Simulation summary

With HSE06 hybrid DFT, we obtain for Rh₃ZnGa₂ (P4/mmm) a calculated bandgap of 0.0 eV.
Calculations on CaGaIn5 (P4/mmm) with HSE06 hybrid DFT yield a calculated bandgap of 0.0 eV.
With r2SCAN meta-GGA, we obtain for MnRh2Al3 (P4/mmm) (-1.5% biaxial strain in the (001) plane) a volume of 13 Å³ per atom.
Calculations on YZr₂Rh (P4mm) with MACE-MPA-0 (machine-learned potential) yield a wavenumber of the lowest-lying optical phonon at the Brillouin zone centre (negative if imaginary) of 78.27 cm-1.
With revTPSS, we obtain for Ca₄PoTe₃ (Pm3̄m) a formation energy from the elements of -1.7 eV per atom.
Calculations on Fe₂BiSbO₈ (Immm) with HSE06 hybrid DFT yield a calculated bandgap of 2.1 eV.
Calculations on lithium zinc phosphide (LiZnP) (F4̄3m) (at 6 gigapascals) with DFT (PBEsol) yield a volume of 14 Å³ per atom. Experimentally, LiZnP (F-43m) at ambient pressure has a volume of 16.08 Å³/atom (diffraction).
With GFN1-xTB (tight binding), we obtain for Si₃C (Pmn2₁) an electronic density of states near the Fermi level (within about 0.2 eV) of 0.051 states/eV per atom.
With PBEsol+D3, we obtain for chalcopyrite silver indium telluride a volume of 32 Å³ per atom. Experiment gives it a volume of 33.02 Å³/atom (diffraction).
Calculations on Pd5Pb (R32) with HSE06 hybrid DFT yield a calculated bandgap of 0.0 eV.
Calculations on InP (Cmc21) with DFT (PBEsol) yield a volume of 25 Å³ per atom. Experiment gives InP (F-43m) a volume of 25.27 Å³/atom (diffraction).
With PET-OMat-S (machine-learned potential), we obtain for ordered AlAs₀.₈Sb₀.₂ (I4̄m2) (remark: without LO-TO splitting) an ω_max(Γ) of 373 cm-1.
With HSE06 hybrid DFT, we obtain for YCuAg (C2/m) (remark: doubtful: it includes the strain energy of another functional's geometry) a formation energy from the elements of -0.3 eV per atom.
Calculations on 1T-platinum ditelluride (ε_[112̄0] = +0.5%, uniaxial) with PET-OMat-S (machine-learned potential) (remark: without LO-TO splitting) yield an ω_max(Γ) of 170 cm-1.
With DFT-LDA, we obtain for nickel carbide (Ni₃C) (R3̄c) (ε_[112̄0] = +1%, uniaxial) an electronic density of states near the Fermi level (within about 0.2 eV) of 0.648 states/eV per atom.
With r2SCAN meta-GGA, we obtain for Cd3SSeTe (Cm) an effective mass of electrons of 0.11 m_e.